{"formula": "LaGaGe2O7", "sg": "P21/c", "xc": "r2SCAN", "volume [Å³ per atom]": 13}
{"formula": "1T'-TaTe2", "xc": "optB86b-vdW", "volume [Å³ per atom]": 26, "lab value": "volume 26.32 Å³/atom (diffraction)"}
{"formula": "CaAgBi", "sg": "P6_3mc, hexagonal", "xc": "r2SCAN+rVV10", "volume [Å³ per atom]": 26}
{"formula": "NaDyS2", "sg": "R-3m", "xc": "r2SCAN+rVV10", "volume [Å³ per atom]": 22}
{"formula": "Ca2TiO4", "sg": "P4_122, tetragonal", "xc": "HSE06", "volume [Å³ per atom]": 13}
{"formula": "Mg4Cd8Zn4OTe15", "sg": "P1, triclinic", "xc": "HSEsol", "volume [Å³ per atom]": 30}
{"formula": "BaSnO2", "sg": "C2/c, monoclinic", "xc": "r2SCAN", "volume [Å³ per atom]": 19}
{"formula": "Sc2Ni6Si", "sg": "C2/m, monoclinic", "xc": "r2SCAN", "volume [Å³ per atom]": 13}
{"formula": "Sc3AlSi2", "sg": "Cmcm, orthorhombic", "xc": "r2SCAN+rVV10", "volume [Å³ per atom]": 19}
{"formula": "VS5", "sg": "C2/c, monoclinic", "xc": "r2SCAN+rVV10", "volume [Å³ per atom]": 20}
{"formula": "Pd5AgP", "sg": "P4/mmm, tetragonal", "xc": "r2SCAN", "volume [Å³ per atom]": 15}
{"formula": "Y3C2", "sg": "P-3m1, trigonal", "xc": "optB86b-vdW", "volume [Å³ per atom]": 20}
{"formula": "NdZnIn", "sg": "P6_3/mmc, hexagonal", "xc": "r2SCAN", "volume [Å³ per atom]": 24}
{"formula": "Hg2GeTe4", "sg": "I-4, tetragonal", "xc": "r2SCAN+rVV10", "volume [Å³ per atom]": 33}
{"formula": "Gd2MgIr2", "sg": "P4/mbm, tetragonal", "xc": "r2SCAN", "volume [Å³ per atom]": 22}
{"formula": "Ba2CuHgO4", "sg": "P4/mmm", "xc": "r2SCAN", "volume [Å³ per atom]": 18}